We ran GGA-PBEsol on rhombohedral intermetallic CsAu3 [R-3m, No. 166] (wavelength: 633, thickness: 10) and found that its lowest of the three principal plasma energies is 2.28 eV, its ratio of the second-largest to the largest principal plasma energy is 1, its reflectance at 633 nm is 51 %, its Q_LSP (−ε′/ε″) at 633 nm is 0.87, its CIE L* is 77 and its a* is -5.
We ran r2SCAN, of the electrons alone, at long wavelengths on NaLaTa2O7 [I-4m2] and found that its refraction index is 1.940 and its double refraction is 0.185.
We ran PBEsol, harmonic on BaSmCo2O6 [P4/mmm] and found that its softest optical mode frequency at q = 0 in GGA-PBEsol (negative if unstable) is 30 cm⁻¹, its highest Γ-point phonon frequency without LO-TO splitting (PBEsol) is 582 cm⁻¹, its min ωph(q) over cell-doubling q (PBEsol, < 0 if imaginary) is -124 cm⁻¹, its most negative phonon frequency (PBEsol, 0 if no imaginary modes) is -124 cm⁻¹ and its maximum lattice vibrational frequency at the PBEsol level is 599 cm⁻¹.
When hexagonal RbNaSeO3 [P63mc, No. 186] is calculated with HSE06, the computed minimum direct band gap is 6.19 eV.
We ran G0W0@r2SCAN on trigonal mercury zinc fluoride HgZn2F6 [P-31m, No. 162] (start: r²SCAN) and found that its lowest direct Eg^QP (G0W0 from r2SCAN) is 5.66 eV and its difference between the direct and fundamental band gaps (G0W0 from r2SCAN) is 0.23 eV.
When Ba3GeO [Pnma] (temperature: 300) is calculated with Boltzmann equation in PET-MAD, on a structure that the potential relaxed and DFT didn't, the mean lattice thermal conductivity κL at room temperature (BTE, machine learning potential) is 1.11 W m-1 K-1, the lattice thermal conductivity along the most conductive direction at room temperature from the Boltzmann transport equation with a machine-learned potential is 1.24 W m-1 K-1, the κL along the lowest-κ direction at room temperature (MLIP, BTE) is 1.02 W m-1 K-1, the ratio of κL along the most conductive direction to that along the least conductive at room temperature (Boltzmann transport, ML interatomic potential) is 1.22, the isotropic average of κl at room temperature in the absence of isotopic disorder (MLFF-based Boltzmann transport calculation) is 1.11 W m-1 K-1 and the mode-averaged relative phonon linewidth ⟨Γ/ω⟩ (MLFF + BTE, 300 K) is 5.6 %. In experiments on it, the thermal conductivity is 0.77 W/(m K) (polycrystal, 80.4% dense, 300 K, less the electrons' part, laser flash).
We ran LDA against the same mixture on rhombohedral Na2Mg2Br3Cl3 [R3, No. 146] (compare: mixture) and found that its LDA energy relative to the mixture of competing phases is 50 meV per atom.
When tetragonal CuPS3 [P42/mnm, No. 136] is calculated with HSE06, the computed minimum direct band gap is 2.40 eV. As measured, it has a band gap of 2.2 eV (298 K, UV-vis diffuse reflectance).
We ran r2SCAN+D4 on triclinic Hg2MoO4·H2O [P-1, No. 2] and found that its cell volume per atom is 15 Å³/atom.
When cubic molybdenum technetium germanide MoTc2Ge [Fm-3m, No. 225] is calculated with r²SCAN, the cell volume per atom is 14 Å³/atom.
When ScAlCO [R-3m] is calculated with G0W0@r2SCAN, before the exciton, the computed G₀W₀ quasiparticle gap (excitonic effects neglected) is 1.53 eV.
We ran r2SCAN+rVV10, for the best-conducting or the mean polarisation on monoclinic lithium copper selenide Li3Cu4Se4 [C2/m, No. 12] and found that its lowest plasmon excitation energy (polarization-averaged or polarized along the best-conducting direction) is 1.60 eV.
We ran r2SCAN+rVV10, averaged at 300 K on monoclinic thallium lead hafnium sulfide Tl2PbHfS4 [C2/c, No. 15] and found that its average hole effective mass is 0.40 m_e.
We ran r2SCAN+rVV10 on cinnabar (HgS) [P3221] and found that its me* is 0.53 m_e. Measurements on HgS (zinc blende, F-43m) find an electron mass of 0.05 m_e.
We ran r2SCAN+rVV10 on orthorhombic I [Cmcm, No. 63] and found that its cell volume per atom is 42 Å³/atom. As measured, I (Cmce) has a volume of 42.63 Å³/atom (diffraction).
We ran a learned potential, harmonic, on a structure that the potential relaxed and DFT didn't on rhombohedral BaAuHS [R3m, No. 160] (element: Ba) and found that its lowest Γ-point optical phonon frequency from a machine-learned potential (negative if imaginary) is 75 cm⁻¹, its highest zone-centre mode wavenumber from an ML force field neglecting LO/TO splitting is 2062 cm⁻¹, its lowest vibrational wavenumber among modes that double the unit cell (machine-learned force field, negative when imaginary) is 3 cm⁻¹, its wavenumber of the largest imaginary mode from a machine-learned force field (written as negative, 0 if absent) is 0 cm⁻¹, its phonon ω_max (MLIP) is 2086 cm⁻¹ and its average phonon frequency from a machine-learning interatomic potential is 382 cm⁻¹.
We ran r2SCAN+rVV10 on 1T-Lu2CCl2 [P-3m1, No. 164] and found that its cell volume per atom is 20 Å³/atom.
When LiNiSn [R-3m] (wavelength: 633, thickness: 10) is calculated with GGA-PBEsol, the lowest of the three principal plasma energies is 2.52 eV, the reflectance at 633 nm is 63 %, the Q_LSP (−ε′/ε″) at 633 nm is 0.57, the CIE L* is 81, the a* is 0.00 and the colour coordinate b* is 9.
When Li2LaTe2 [P-3m1] is calculated with r²SCAN, the cell volume per atom is 27 Å³/atom.
We ran HSE06 on rhombohedral Li2LuSbS4 [R-3m, No. 166] and found that its computed E_gap is 1.7 eV.
When trigonal magnesium gallium selenide MgGa2Se4 [P-3m1, No. 164] is calculated with r2SCAN+rVV10, the formation energy from the elements is -0.9 eV atom⁻¹.
When hexagonal intermetallic KCa2Cu2 [P-6m2, No. 187] is calculated with GGA-PBEsol, the formation energy from the elements is 0.0 eV atom⁻¹.
When monoclinic silver iodide AgI3 [Cm, No. 8] is calculated with HSE06, the computed E_gap is 0.8 eV.
When trigonal thallium lanthanum cadmium selenide TlLaCd2Se4 [P-3m1, No. 164] is calculated with DD-r2SCANH with spin-orbit coupling, the computed E_gap is 1.7 eV.
When orthorhombic Te2SeO7 [Pmn21, No. 31] is calculated with r2SCAN+D4, the frequency of the lowest Γ-point optical mode is 49 cm⁻¹, the max. Gamma-point phonon frequency (incl. LO/TO splitting) is 937 cm⁻¹ and the smallest principal static dielectric constant is 11.92.
We ran r2SCAN, harmonic on rhombohedral intermetallic Li3Pd2 [R-3m, No. 166] and found that its min ω_opt(Γ) (r2SCAN, < 0 if imaginary) is 35 cm⁻¹, its r2SCAN maximum zone-center phonon frequency without the nonanalytic correction is 408 cm⁻¹, its lowest phonon frequency at cell-doubling wave vectors from r2SCAN (negative values denote imaginary modes) is 14 cm⁻¹, its r2SCAN most negative phonon frequency (0 if no imaginary modes) is 0 cm⁻¹, its ω_max (r2SCAN) is 446 cm⁻¹ and its phonon DOS centroid (r2SCAN) is 236 cm⁻¹.
When LiTaMoO6 [P21/c] is calculated with r²SCAN, the magnetization M is 0.0 μB per atom.
We ran optB88-vdW on trigonal rubidium lithium tin phosphide RbLiSn2P2 [P-3m1, No. 164] and found that its magnetization M is 0.0 μB per atom.
We ran r2SCAN with independent particles and HSE06's gap on tetragonal zircon BiVO4 [I41/amd] and found that its V-number is 17.6.
We ran r2SCAN+rVV10 on AgAuTe2 [P-3m1] and found that its integrated solar absorptance A_sol of an optically flat surface is 33 %, its Q_LSP (−ε′/ε″) at 633 nm is 0.62, its reflectance at 633 nm is 55 %, its daylight transmittance at a film thickness of 10 nm is 42 %, its difference in %R between polarizations (λ = 633 nm) is 23 points and its mean interband contribution to Im ε between 800 and 2500 nm is 30.7.
We ran r2SCAN+rVV10 on tetragonal lead tin selenide Pb4SnSe5 [I4/m, No. 87] and found that its formation energy from the elements is -0.6 eV atom⁻¹.
When cubic intermetallic LiZrNi2 [Fm-3m, No. 225] is calculated with r2SCAN, for the best-conducting or the mean polarisation (remark: above a zero of ε1 at 1.90 eV that is too damped to count), the lowest plasmon excitation energy (polarization-averaged or polarized along the best-conducting direction) is 14.32 eV.